Calculated properties

- Bi₃HfGeTa₁₁O₃₆ (P1): r²SCANh density 8.89 g/cm³
- Te₂SO₇ (Pmn2₁), (110) facet: r²SCAN+D4 surface energy 0.46 J/m2
- GeSi6C7 (R3): r²SCAN shear modulus 197 GPa, Young's modulus 455 GPa
- half-Heusler MgPtSb (F-43m): r²SCAN volume 20.7 Å³/atom
- Be3B2N4 (P63mc): r²SCAN shear modulus 243 GPa, Young's modulus 564 GPa
- SrHfN₂ (P4/nmm): HSE complexity factor of the holes in HSE06 1.8, hole mass in HSE06, in the lightest direction 0.48 mₑ, hole mass in HSE06, in the heaviest direction 9.89 mₑ, least vertical distance from the holes' band to the next, near its edge, in HSE06 0.17 eV, assured complexity factor of the holes in HSE06 1.8, assured density-of-states mass of the holes in HSE06 1.05 mₑ
- CaSc4InN3 (Cmcm): r²SCAN formation energy -1.54 eV/atom
- Cu2Sb-type MnAlGe (P4/nmm): r²SCAN volume 14.8 Å³/atom; vs experiment: volume = 15.15 Å³/atom (diffraction)
- VMn (Pm-3m), (221) surface: r²SCAN surface energy 2.52 J/m2
- CsRbW₃Tc₃Sb₃Se₃ (P2₁/m): r²SCAN+rVV10 bulk modulus 34 GPa
- YHgHf₂N₂ (P6₃/mmc), neutral nitrogen vacancy (VN), N-rich chemical potentials: r²SCAN formation energy 4.70 eV
- MgTi2O4 (Cmcm): GGA-PBEsol bulk modulus 205 GPa
- Mg₂₄Zn₇GeO₃₂ (Pm3̄m): r²SCAN net magnetic moment 0.00 μB/atom
- Rb2K2OCl2 (I4/mmm), (110) surface: r²SCAN+rVV10 surface energy 0.27 J/m2
- Sr4SiP4 (P-43n): r²SCAN+rVV10 density 3.49 g/cm³, energy above competing phases -59 meV/atom, cohesive energy 4.21 eV/atom
- delafossite AgScO₂ (R3̄m): TASK calculated excess of the least direct gap over the band gap in TASK 0.94 eV
- Sc₂₃TaSe₂₄S₂₄ (P1): r²SCAN (remark: the magnetic order is undecided) net magnetic moment 0.02 μB/atom
- HfSiO4 (I41/amd): r²SCAN density 6.97 g/cm³, energy above competing phases -41 meV/atom, cohesive energy 7.19 eV/atom; vs experiment: density = 6.97 g/cm³ (hafnon (zircon type))
- InAlN₂ (Pna2₁), zirconium substitutional on aluminum (ZrAl): the study of a defect (r²SCAN+rVV10, against HSE06's band edges) defect's formation energy in mid-gap, under the growth that favours it 0.13 eV
- Li₃Ti₃Ta₅Co₈Si₈ (Amm2): r²SCAN bulk modulus 193 GPa
- PrRhS3 (Pnma): r²SCAN (remark: 4f moments left out) net magnetic moment 0.00 μB/atom
- Ba23GeSb8(BO3)8 (P3m1): r²SCAN formation energy -2.48 eV/atom
- VO (C2/m): r²SCAN formation energy -2.23 eV/atom; vs experiment: VO (face-centred cubic, Fm-3m): formation enthalpy = -431.8 kJ/mol (298 K)
- W₇Sb₄Se₁₄ (P3̄): r²SCAN+D4 net magnetic moment 0.00 μB/atom
- LaSiN2 (Cmce): r²SCAN density 5.92 g/cm³, energy above competing phases 259 meV/atom, cohesive energy 5.79 eV/atom, states at Fermi level 0.17 per eV per atom
- Mg₉Ni₆Ga₄O₂₁ (P1̄): HSE formation energy -2.17 eV/atom
- Ta₆Au₅C₄ (P3̄m1): r²SCAN shear modulus 92 GPa, Young's modulus 241 GPa
- BiSb₃S₆ (P2₁/m): r²SCAN+rVV10 binding energy of a hydrogen-like donor 2.6 meV, orbital radius of a hydrogen-like donor 61.8 Å, static permittivity that screens a point charge 45.9
- K₂ZnH₂Te (Pmmn): r²SCAN+rVV10 formation energy -0.62 eV/atom
- GaB₆ (R3̄m): r²SCAN volume 9.2 Å³/atom
- Y₂CdSe₄ (Pnma): r²SCAN+rVV10 bulk modulus 57 GPa
- MoF₃ (Pm3̄m): r²SCAN+U+rVV10 shear modulus 37 GPa, Young's modulus 99 GPa